Measurements on undoped K2ZnTe2 (Ibam) find a band gap of 3.0 eV (powder, optical).
Q: What does HSE06 give for Cu$_{\mathrm{i}}^{0}$ in K$_2$ZnTe$_2$ (space group #15) (periodic cell with 30 atoms)?
A: The theoretical widest gap near the Fermi level is 1.940 eV and the theoretical gap between filled and empty levels is 0.000 eV.

Q: What does HSE06 give for the neutral vanadium self-interstitial in Ta$_2$NbVO$_{10}$ (space group #38) (periodic cell with 28 atoms)?
A: The theoretical widest gap near the Fermi level is 2.576 eV, the theoretical gap between filled and empty levels is 2.576 eV and the net spin moment of the cell is 5 μB.

Task: estimate the SCAN+rVV10 result for LaY5Ta2O14 (space group C2/m) (far pair).
Answer: theoretical widest gap near the Fermi level 4.124 eV and theoretical gap between filled and empty levels 4.124 eV

Task: estimate the HSEsol result for a 2D sheet of VPtSe4.
Answer: theoretical widest gap near the Fermi level 1.040 eV, theoretical gap between filled and empty levels 1.040 eV and largest spin moment on one atom 1.310 μB

Q: What does HSE06 give for ScOF (space group #70)?
A: The theoretical widest gap near the Fermi level is 6.660 eV and the theoretical gap between filled and empty levels is 6.660 eV.

Task: estimate the DD-r²SCANH+SOC result for ordered In$_{0.2}$Ga$_{0.4}$Al$_{0.4}$N (space group #107).
Answer: theoretical widest gap near the Fermi level 1.869 eV and theoretical gap between filled and empty levels 1.869 eV

Task: estimate the GW (G0W0@r²SCAN) result for hexagonal perovskite BaNiO3.
Answer: theoretical widest gap near the Fermi level 3.215 eV and theoretical gap between filled and empty levels 3.215 eV

Q: What does HSE06 give for K substituting for Ba in BaAgAsTe3 (space group P21/m) (1 in 4)?
A: The theoretical widest gap near the Fermi level is 0.555 eV and the theoretical gap between filled and empty levels is 0.000 eV.

Q: What does PBEsol+U give for Ni$_{\mathrm{Cu}}$ in Ba$_2$CuO$_2$F (space group #166) (1 of 7 replaced)?
A: The theoretical widest gap near the Fermi level is 1.819 eV and the theoretical gap between filled and empty levels is 0.000 eV.

Q: What does HSE06 give for Ga$_9$NAs$_8$ (space group #157)?
A: The theoretical widest gap near the Fermi level is 0.396 eV and the theoretical gap between filled and empty levels is 0.396 eV.

As measured, undoped MgMoO4 (C2/m) has a band gap of 4.97 eV (single crystal, optical absorption edge).
Task: estimate the TPSS result for Sb$_{\mathrm{Mo}}$ in wolframite-type MgMoO$_4$ (1 of 4 replaced).
Answer: theoretical widest gap near the Fermi level 2.393 eV and theoretical gap between filled and empty levels 0.000 eV

Task: estimate the HSE06 result for Se$_{\mathrm{Cl}}$ in ordered Ba$_2$AsCl$_{0.5}$I$_{0.5}$ (space group #10) (1 of 4 replaced).
Answer: theoretical widest gap near the Fermi level 1.121 eV, theoretical gap between filled and empty levels 0.569 eV, net spin moment of the cell 1 μB and largest spin moment on one atom 0.516 μB